DFT results

Task: estimate the HSE06 result for RhCa3NaO6 [R-3c, no. 167].
Answer: theoretical bandgap energy 1.4 eV

Task: estimate the r2SCAN shifted to the HSE06 gap result for Ac2BiH3 [C2/m].
Answer: refractive index extrapolated to infinite wavelength 3.24, high-frequency dielectric constant ε_∞ 10.5, index of refraction at 589 nm 3.80, optical birefringence (λ → ∞) 0.113, optical birefringence at 589 nm 0.673 and E_onset (direct absorption, α = 1/μm) 1.44 eV

Q: What does r2SCAN give for Zr9Mo4O3 [P63/mmc]?
A: The optical reflectivity R at 450 nm is 55 %, the optical reflectivity R at 550 nm is 56 %, the optical reflectivity R at 633 nm is 59 % and the optical reflectivity R at 650 nm is 59 %.

Q: What does r2SCAN give for Pt3RhSc2Si4 [P-4m2, no. 115]?
A: The electric field gradient V_zz at Sc is 1.90 ×10²¹ V/m², the Sc quadrupolar asymmetry parameter η_Q is 0.12, the modulus of the scandium nuclear quadrupole coupling e²Qq/h is 10.1 MHz, the highest NQR transition frequency for Sc is 2.16 MHz, the electric field gradient V_zz at Rh is -3.17 ×10²¹ V/m² and the Rh quadrupolar asymmetry parameter η_Q is 0.00.

Task: estimate the r2SCAN result for Rh3LiRb2F12 [R-3m, no. 166].
Answer: formation energy from the elements -2.3 eV atom⁻¹

Task: estimate the r2SCAN+rVV10 result for Rb2KAlAs2 [Ibam].
Answer: E(VB) − E(VB−1) 0.29 eV

Task: estimate the r2SCAN result for Ca3Ga2N4 [C2/c].
Answer: gallium 4s occupation number per atom 0.8, DOS-weighted average of E − E_VBM over occupied Ga 4s states -7.67 eV, gallium 4p occupation number per atom 1.0, DOS-weighted average of E − E_VBM over occupied Ga 4p states -2.98 eV, nitrogen 2p occupation number per atom 4.5 and DOS-weighted average of E − E_VBM over occupied N 2p states -1.94 eV

Q: What does r2SCAN give for Ag5Y3 [P-62m, no. 189]?
A: The ε_1 at 633 nm is -3.3 and the optical dielectric constant (imaginary part, 633 nm) is 13.

Q: What does r2SCAN shifted to the HSE06 gap give for Al2InBiS6 [C2/c, no. 15]?
A: The theoretical excess of the optical onset over the energy gap is 0.42 eV, the E_onset (direct absorption, α = 10/μm) is 3.21 eV, the α at 589 nm (direct transitions only) is 0.00 per μm and the theoretical maximum power conversion efficiency of a 0.5 μm thick solar cell from direct absorption is 7.9 %.

Task: estimate the r2SCAN+rVV10 result for C20H16Cl2N2O4Zn2 [P-1].
Answer: modulus of the zinc nuclear quadrupole coupling e²Qq/h 11.8 MHz, highest NQR transition frequency for Zn 3.50 MHz, electric field gradient V_zz at Cl 11.5 ×10²¹ V/m², Cl quadrupolar asymmetry parameter η_Q 0.07, modulus of the chlorine nuclear quadrupole coupling e²Qq/h 22.7 MHz and highest NQR transition frequency for Cl 11.3 MHz

Q: What does HSE06 give for xenotime yttrium phosphate [I41/amd, no. 141]?
A: The theoretical minimum direct band gap is 8.03 eV and the theoretical band gap with SOC is 7.83 eV.
In the lab, it shows an optical gap of 8.55 eV (powder, 7 K, exciton peak in VUV luminescence excitation spectrum).

Task: estimate the r2SCAN result for Ba3LaAg4 [P4/mmm].
Answer: mean atoms-in-molecules (AIM) charge on Ba 1.12 e, mean atoms-in-molecules (AIM) charge on La 1.36 e and mean atoms-in-molecules (AIM) charge on Ag -1.18 e

Task: estimate the r2SCAN+U+rVV10 result for NaMn3I8 [R-3m].
Answer: spontaneous magnetization 0.40 T and spin polarisation P(E_F) 100 %

Q: What does r2SCAN+SOC give for Ag2Zn3F8 [C2/m]?
A: The spin-orbit-induced spin splitting in the valence band is 0.00 meV, the spin-splitting parameter α of the valence band is 0.00 eV Å, the conduction-band spin splitting is 0.00 meV and the coefficient α of the linear-in-k spin splitting in the conduction band is 0.00 eV Å.

Q: What does HSE06 give for CrRb2CsCl8 [P2/m, no. 10]?
A: The maximum magnitude of the atomic-sphere moment μ(Cr) is 2.50 μ_B.

Task: estimate the r2SCAN result for ZnIr2Sr2 [Immm, no. 71].
Answer: smallest iridium–iridium separation d_min 2.56 angstrom, NN Ir–Zn separation 2.61 angstrom and NN Sr–Ir separation 3.17 angstrom

Q: What does HSE06 give for Sn2BaTe3 [C2/c, no. 15]?
A: The theoretical bandgap energy is 1.3 eV.

Task: estimate the r2SCAN result for Ag5RhCa6 [Cmmm, no. 65].
Answer: mean atoms-in-molecules (AIM) basin volume for Ca 14.6 Å3, mean atoms-in-molecules (AIM) basin volume for Rh 34.5 Å3 and mean atoms-in-molecules (AIM) basin volume for Ag 33.0 Å3

Task: estimate the r2SCAN+U result for MoTi3Sr4O12 [C2/m, no. 12].
Answer: theoretical density 5.32 g/cc

Q: What does r2SCAN+rVV10 give for C10H24Br3HgN [P-1]?
A: The electron effective mass at 6° from [101] is 0.66 m_e, the electron effective mass at 20° from [10−1] is 1.9 m_e and the conduction-band effective mass 9° off the ac-plane normal is 5.0 m_e.

Task: estimate the r2SCAN+rVV10 result for Au(H5O2)(NO3)4·H2O [C2/c, no. 15].
Answer: electron mass parallel to the a-axis 43 m_e

Task: estimate the r2SCAN result for Ag2LaCa [Fm-3m, no. 225].
Answer: interband imaginary permittivity ε″ at 0.5 eV 58, interband imaginary permittivity ε″ at 0.75 eV 44, interband imaginary permittivity ε″ at 1 eV 19, interband imaginary permittivity ε″ at 1.25 eV 11, interband imaginary permittivity ε″ at 1.5 eV 8.1 and interband imaginary permittivity ε″ at 2 eV 7.7

Task: estimate the r2SCAN+U+rVV10 result for CrTlBr2F [P4/mmm, no. 123].
Answer: magnitude of m_s(Cr) with SOC 3.06 μ_B

Q: What does r2SCAN+U give for PuInTl2Br6 [P21/c, no. 14]?
A: The magnetic moment on the plutonium atom is 4.81 μ_B.